With r²SCAN, we obtain for BaAuAlF<sub>6</sub> (space group P312, No. 149) (pressurized to 1.5 GPa) an average volume per atom of 15.9 Å^3/atom. Calculations on DyNiSb (space group F-43m, No. 216) with WC yield a magnetic moment per atom of 1.64 μB/atom. With SevenNet-l3i5 (machine-learned potential), we obtain for BaSrLa<sub>2</sub>N<sub>2</sub>O<sub>2</sub> (space group R3m, No. 160) (R3m ordering, 40% unlike pairs) an average volume per atom of 19.2 Å^3/atom. Calculations on Mg2Ge5ZnO8 (space group P4mm) (at 2 GPa) with r2SCAN+rVV10 yield an optical transition energy (median) of 5.592 eV. Calculations on RhGe<sub>2</sub> (space group Fm-3m, No. 225) with AM05 yield a bulk elastic modulus of 142 GPa. Calculations on MnGeO<sub>2</sub> (space group Cmc2<sub>1</sub>, No. 36) (+1% isotropic strain within the (010) plane) with r2SCAN+rVV10 yield a conduction-band effective mass of 0.51 m0. Calculations on ordered Cs<sub>1.5</sub>Rb<sub>0.5</sub>Se (space group P-4m2, No. 115) with LDA yield a lowest optical-branch frequency at the BZ center (negative for an imaginary mode) of 36.20 1/cm. As measured, GaP (P63mc) has a band gap of 2.19 eV (nanostructure, film, 10 K, photoluminescence excitation). Calculations on wurtzite gallium phosphide (space group P6<sub>3</sub>mc, No. 186) (+3.38% shear deformation between [1-100] and [11-20]) with GGA-PBEsol yield a computed direct band gap of 1.153 eV. With r²SCAN, we obtain for Ni<sub>5</sub>Cu<sub>3</sub>In<sub>4</sub> (space group P3m1, No. 156) (pressurized to 12 GPa) a volume strain ε<sub>V</sub> of -6.787 %. Calculations on BaCaTi<sub>2</sub>O<sub>6</sub> (space group Pmm2, No. 25) (-2.4% isotropic strain within the (100) plane) with MACE-MPA-0 (machine-learned potential) yield a strain energy of 9.388 meV per atom and a mean biaxial stress (tension positive) of -5.439 GPa. With SevenNet-0 (machine-learned potential), we obtain for Mg<sub>3</sub>HgZnS<sub>5</sub> (space group R3m, No. 160) a G<sub>VRH</sub> of 20.14 GPa, an aggregate Young's modulus Y (VRH) of 53.77 GPa, an elastic stiffness constant C<sub>11</sub> of 87.51 GPa, an elastic stiffness constant C<sub>12</sub> of 40.51 GPa, an elastic stiffness constant C<sub>13</sub> of 34.62 GPa and an elastic stiffness constant C<sub>33</sub> of 94.11 GPa. With GGA-PBEsol, we obtain for Sc<sub>4</sub>ZrFe<sub>5</sub> (space group P4/mmm, No. 123) (pressurized to 2 GPa) a magnetic moment per atom of 0.22 μB/atom. With HSE, we obtain for ordered Sn<sub>0.1</sub>Ge<sub>0.3</sub>Si<sub>0.6</sub> (space group Imm2, No. 44) (+0.75% shear deformation between [001] and [010]) a computed direct band gap of 0.709 eV, a strain energy of 0.252 meV per atom and a shear stress component of 0.523 GPa. Calculations on HfPdNiAl (space group P-6m2, No. 187) with PET-OMat-S (machine-learned potential) (remark: without LO-TO splitting) yield a highest-frequency Γ mode without LO–TO splitting of 329 1/cm. Calculations on SnGeSeTe (space group R-3m, No. 166) (R-3m ordering, 38% unlike pairs) with AM05 yield a density of states N(E) averaged over approximately E<sub>F</sub> ± 0.4 eV of 0.085 states/eV per atom. With HSE, we obtain for Pt3Ni5Ge3Si5 (space group Cm) (at 3 GPa) an average volume per atom of 13.3 Å^3/atom.